Computed values

In3Al2PAs4 (Imm2, No. 44) by HSE06 -> lattice constant a 4.150 Å, lattice parameter b 4.161 Å, c 29.49 Å, ρ 4.754 g/cc, avg. NN distance r_NN 2.516 Å, mean separation ⟨d⟩ between aluminum and its 4 closest neighbors 2.464 Å
MgLaCu2 (P63/mmc, No. 194) by r²SCAN -> lattice constant a 4.538 Å, c 9.385 Å, ρ 5.760 g/cc, avg. NN distance r_NN 2.730 Å, minimum interatomic distance 2.676 Å; vs measured: a = 4.67, c = 8.873 Å (ZrPt2Al type)
MgHg2Te3 (P3m1, No. 156), P atom occupying a Te lattice site (P_Te) (site 3 of 6), 1 in 18 by r²SCAN -> lattice constant a 4.591 Å, c 22.48 Å, mean distance between the dopant and its 4 nearest neighbours 2.491 Å, change in average atomic volume -2.033 %
SrIrZn2 (R3m, No. 160), La atom occupying a Sr lattice site (La_Sr), 1 in 8 by r²SCAN -> lattice constant a 4.359 Å, c 15.99 Å, mean distance between the dopant and its 11 nearest neighbours 3.286 Å, change in average atomic volume -0.713 %
Y4SiGeS2 (I-4m2, No. 119) by r²SCAN -> lattice constant a 5.714 Å, c 11.46 Å, ρ 4.620 g/cc, avg. NN distance r_NN 2.857 Å, minimum interatomic distance 2.857 Å
Zr5Pb3 (P63/mcm, No. 193) by r²SCAN -> lattice constant a 8.624 Å, c 5.872 Å; vs measured: a = 8.529, c = 5.852 Å (diffraction)
Ba3Hg10In (C2/m, No. 12), Ag atom occupying a Hg lattice site (Ag_Hg) (10-fold site), 1 in 20 by r²SCAN -> lattice constant a 16.02 Å, lattice parameter b 10.10 Å, c 5.215 Å, mean distance between the dopant and its 10 nearest neighbours 3.258 Å, change in average atomic volume -0.801 %
HfZr3Sb2P2 (Cm, No. 8) by r²SCAN -> lattice constant a 6.643 Å, lattice parameter b 3.835 Å, c 13.26 Å, ρ 7.448 g/cc, avg. NN distance r_NN 2.683 Å, mean separation ⟨d⟩ between hafnium and its 3 closest neighbors 2.580 Å
TiV2MoSi2 (Pm, No. 6) by r²SCAN -> lattice constant a 4.249 Å, lattice parameter b 3.280 Å, c 6.330 Å, ρ 6.026 g/cc, avg. NN distance r_NN 2.504 Å, mean separation ⟨d⟩ between molybdenum and its 14 closest neighbors 2.822 Å
MoPd6Zn (P4/mmm, No. 123) by r²SCAN -> lattice constant a 3.891 Å, c 7.789 Å, ρ 11.26 g/cc, avg. NN distance r_NN 2.732 Å, mean separation ⟨d⟩ between palladium and its 12 closest neighbors 2.752 Å
IrO2 (P42/mnm), As substituting for O, 1 in 16 by r²SCAN -> lattice constant a 4.581 Å, c 3.207 Å, mean distance between the dopant and its 3 nearest neighbours 2.196 Å, change in average atomic volume 5.622 %
ordered HgSe0.5Te0.5 (P-4m2, No. 115) by r²SCAN -> lattice constant a 4.527 Å, c 12.67 Å
MgCd2ZnO4 (C2/m, No. 12) by r²SCAN -> lattice constant a 10.64 Å, lattice parameter b 3.148 Å, c 5.451 Å
ZrPt3Al2 (P63/mmc, No. 194), Ni atom occupying an Al lattice site (Ni_Al), 1 in 12 by r²SCAN -> lattice constant a 4.277 Å, c 12.15 Å, mean distance between the dopant and its 7 nearest neighbours 2.654 Å, change in average atomic volume -0.730 %
CaNi4Ga8 (C2/m, No. 12), Pt atom occupying a Ni lattice site (Pt_Ni), 1 in 8 by r²SCAN -> lattice constant a 9.959 Å, lattice parameter b 8.554 Å, c 5.158 Å, mean distance between the dopant and its 10 nearest neighbours 2.639 Å, change in average atomic volume 2.021 %
Ba4BiP (P4/mmm, No. 123) by r²SCAN -> lattice constant a 5.643 Å, c 8.093 Å
Nb2V2C3 (C2/m) by r²SCAN -> lattice constant a 10.39 Å, lattice parameter b 3.073 Å, c 5.218 Å, ρ 6.736 g/cc, avg. NN distance r_NN 2.057 Å, angle between the a and c axes of the conventional cell 106.6 °
6H-Ba4Ta2O9 (P63/m, No. 176), Hf atom occupying a Ta lattice site (Hf_Ta), 1 in 4 by r²SCAN -> lattice constant a 6.128 Å, c 16.54 Å, mean distance between the dopant and its 3 nearest neighbours 1.983 Å, change in average atomic volume 1.158 %
Ca3LaAl8 (R3m, No. 160), Ta atom occupying a Ca lattice site (Ta_Ca) (next to 12 Al, 3 Ca and 1 La), 16.7% Ta by r²SCAN -> lattice constant a 5.578 Å, c 27.47 Å, mean distance between the dopant and its 16 nearest neighbours 3.238 Å, change in average atomic volume -4.503 %
In3GaAl2Sb6 (P2), Si substituting for Al, 1 in 4 by r²SCAN -> lattice constant a 6.372 Å, lattice parameter b 6.406 Å, c 10.01 Å, mean distance between the dopant and its 4 nearest neighbours 2.666 Å, change in average atomic volume 0.640 %
NiCu8Al3 (C2, No. 5), Au atom occupying a Cu lattice site (Au_Cu) (site 5 of 5), 1 in 32 by r²SCAN -> lattice constant a 5.181 Å, lattice parameter b 5.176 Å, c 11.10 Å, mean distance between the dopant and its 12 nearest neighbours 2.648 Å, change in average atomic volume 1.173 %
Ir3PtCu4 (C2/m, No. 12) by r²SCAN -> lattice constant a 7.414 Å, lattice parameter b 7.499 Å, c 5.282 Å
IrCuIn4 (Fmmm, No. 69), Ag atom occupying a Cu lattice site (Ag_Cu), 1 in 4 by PBEsol -> lattice constant a 9.301 Å, lattice parameter b 9.312 Å, c 11.04 Å, mean distance between the dopant and its 10 nearest neighbours 2.879 Å, change in average atomic volume 1.417 %
CsMnCl3 (Pm-3m) by r²SCAN -> lattice constant a 5.097 Å; vs measured: a = 5.111 Å (CsMnCl3 III (cubic perovskite), high-pressure form)